Simulation summary

- Co$_{2}$Cr$_{2}$NiPt$_{3}$ (space group Fmmm): DFT-HSE06 (remark: doubtful: the cell isn't fully relaxed) density of electronic states g(E) within roughly 0.4 eV on either side of the Fermi level 0.396 states/eV per atom, spin polarization near E$_{F}$ -18.80 %, Hill-averaged shear modulus G$_{H}$ 41.59 GPa, VRH Young's modulus 115.0 GPa, largest single-site spin moment (m$_{max}$) 3.394 μ_B, ν (Hill average) 0.382
- Ca3Ni2Sn4 (space group C2/m): HSE12 density of electronic states g(E) within roughly 0.4 eV on either side of the Fermi level 0.347 states/eV per atom
- Ag$_{6}$Ga$_{8}$In (space group R-3), neutral antisite In on the Ga sublattice (InGa) (10-fold site), 30-atom cell: r2SCAN+rVV10 (remark: doubtful) density of electronic states g(E) within roughly 0.4 eV on either side of the Fermi level 0.263 states/eV per atom
- GeMn$_{2}$Nb (space group Ama2): DFT-r2SCAN (remark: doubtful: a missing or small moment may come from starting with too little spin, or none) density of electronic states g(E) within roughly 0.4 eV on either side of the Fermi level 0.825 states/eV per atom, Hill-averaged shear modulus G$_{H}$ 98.39 GPa, VRH Young's modulus 257.8 GPa, highest phonon frequency at q = 0 for the cell used in the calculation 302.1 cm⁻¹, mixing energy relative to Mn$_{3}$Ge and Nb$_{3}$Ge in the Pm-3n structure 228.5 meV/atom
- τ-AlMn, Ge on the Mn site (GeMn), 1 in 16: DFT-r2SCAN density of electronic states g(E) within roughly 0.4 eV on either side of the Fermi level 0.514 states/eV per atom, spin polarization near E$_{F}$ -29.70 %, net spin magnetization integrated over the cell 41.09 μ_B, largest single-site spin moment (m$_{max}$) 3.123 μ_B
- D03 Fe$_{3}$Ga (space group Fm-3m): r2SCAN+rVV10 density of electronic states g(E) within roughly 0.4 eV on either side of the Fermi level 0.744 states/eV per atom, spin polarization near E$_{F}$ -55.18 %, largest single-site spin moment (m$_{max}$) 2.690 μ_B; vs experimental value: ordered moment = 2.5 μB (for Fe)
- Ni4AgCu4Sn3 (space group Cm), Bi substituting for Sn (next to 2 Ag, 6 Cu and 4 Ni), 1 in 9: DFT-PBEsol density of electronic states g(E) within roughly 0.4 eV on either side of the Fermi level 0.500 states/eV per atom
- Ge$_{3}$Sn$_{2}$ (space group I4$_{1}$): DFT (LDA) density of electronic states g(E) within roughly 0.4 eV on either side of the Fermi level 0.060 states/eV per atom
- MgPd$_{3}$Y$_{2}$ (space group P4/mmm): r2SCAN+D3(BJ) density of electronic states g(E) within roughly 0.4 eV on either side of the Fermi level 0.443 states/eV per atom
- Se$_{5}$Y$_{6}$Zn (space group C2/m), neutral Y monovacancy (VY) (site 1 of 2), 36-atom cell: DFT-HSE06 density of electronic states g(E) within roughly 0.4 eV on either side of the Fermi level 0.297 states/eV per atom
- MoNi$_{5}$ (space group F-43m), vanadium on the Mo site, 12.5% V: MS-PBEl density of electronic states g(E) within roughly 0.4 eV on either side of the Fermi level 0.962 states/eV per atom
- Sc$_{3}$Sn$_{2}$Zr (space group P-4m2), neutral Zr monovacancy (VZr), 24-atom cell: TM density of electronic states g(E) within roughly 0.4 eV on either side of the Fermi level 0.992 states/eV per atom
- RhRu$_{5}$ (space group C2/m): DFT-PBEsol density of electronic states g(E) within roughly 0.4 eV on either side of the Fermi level 0.869 states/eV per atom
- GaSi$_{2}$Ta$_{5}$ (space group I4/mcm): DFT (LDA) density of electronic states g(E) within roughly 0.4 eV on either side of the Fermi level 0.299 states/eV per atom
- Au$_{5}$Mg$_{4}$Y (space group P4/mmm): DFT (LDA) density of electronic states g(E) within roughly 0.4 eV on either side of the Fermi level 0.385 states/eV per atom
- Mo$_{2}$S$_{7}$Sn$_{2}$Te (space group Cm), Ta on the Mo site (TaMo), 1 in 6: DFT-HSE06 density of electronic states g(E) within roughly 0.4 eV on either side of the Fermi level 0.199 states/eV per atom
- FeSi2 (space group P4/mmm), Pt substituting for Si, 6.25% Pt: DFT-PBEsol density of electronic states g(E) within roughly 0.4 eV on either side of the Fermi level 0.386 states/eV per atom
- Cu3Au-type Pt$_{3}$Sn, Sb on the Sn site (SbSn), 1 in 8: DFT-HSE06 density of electronic states g(E) within roughly 0.4 eV on either side of the Fermi level 0.211 states/eV per atom
- Nb$_{3}$Rh (space group P4/mmm), neutral antisite Nb on the Rh sublattice (NbRh), 32-atom cell: DFT-PBEsol density of electronic states g(E) within roughly 0.4 eV on either side of the Fermi level 0.843 states/eV per atom
- AsNbSc (space group P4/nmm), Ta on the Nb site (TaNb), 1 in 8: mBEEF density of electronic states g(E) within roughly 0.4 eV on either side of the Fermi level 0.613 states/eV per atom
- Pd5Au2Cu (space group Pbam): DFT-r2SCAN density of electronic states g(E) within roughly 0.4 eV on either side of the Fermi level 0.980 states/eV per atom
- As$_{2}$HfMn (space group P-3m1), P on the As site (PAs) (next to 3 Hf and 3 Mn), 1 in 16: DFT-r2SCAN density of electronic states g(E) within roughly 0.4 eV on either side of the Fermi level 0.329 states/eV per atom, spin polarization near E$_{F}$ 0.73 %, net spin magnetization integrated over the cell 32.76 μ_B, largest single-site spin moment (m$_{max}$) 4.115 μ_B
- Au$_{2}$Hf$_{2}$In (space group P4$_{2}$/mnm): BEEF-vdW density of electronic states g(E) within roughly 0.4 eV on either side of the Fermi level 0.569 states/eV per atom
- Ag$_{2}$Ba$_{4}$Ga (space group R-3m), neutral Ga monovacancy (VGa), 28-atom cell: HSE12 density of electronic states g(E) within roughly 0.4 eV on either side of the Fermi level 0.579 states/eV per atom
- Ag$_{3}$GaMgZn (space group P2$_{1}$/m), neutral antisite Ga on the Zn sublattice (GaZn), 36-atom cell: DFT-r2SCAN density of electronic states g(E) within roughly 0.4 eV on either side of the Fermi level 0.238 states/eV per atom
- S$_{7}$SeTaW$_{3}$ (space group Cm), Sb on the S site (SbS) (site 2 of 7), 1 in 14: optB88-vdW density of electronic states g(E) within roughly 0.4 eV on either side of the Fermi level 0.414 states/eV per atom
- Ag$_{4}$CaSr$_{3}$ (space group P4/mmm), In on the Ag site (InAg), 1 in 16: r2SCAN+SOC density of electronic states g(E) within roughly 0.4 eV on either side of the Fermi level 0.659 states/eV per atom
- HfInScZn (space group P4mm), Ga on the Zn site (GaZn), 1 in 8: DFT-PBEsol density of electronic states g(E) within roughly 0.4 eV on either side of the Fermi level 0.765 states/eV per atom
- Co$_{7}$Rh$_{4}$Ru$_{3}$ (space group P3m1): GAM density of electronic states g(E) within roughly 0.4 eV on either side of the Fermi level 1.131 states/eV per atom, spin polarization near E$_{F}$ -22.15 %, largest single-site spin moment (m$_{max}$) 1.924 μ_B
- BBaIr$_{2}$P (space group I4mm), Ga on the B site (GaB), 1 in 5: DFT-r2SCAN density of electronic states g(E) within roughly 0.4 eV on either side of the Fermi level 0.257 states/eV per atom
- Hf3Zr5N8 (space group P-1): DFT-HSE06 density of electronic states g(E) within roughly 0.4 eV on either side of the Fermi level 0.262 states/eV per atom
- AlB2-type B$_{2}$V (space group P6/mmm), Ni on the vanadium site (Ni$_\text{V}$), 1 in 8: DFT-HSE06 density of electronic states g(E) within roughly 0.4 eV on either side of the Fermi level 0.265 states/eV per atom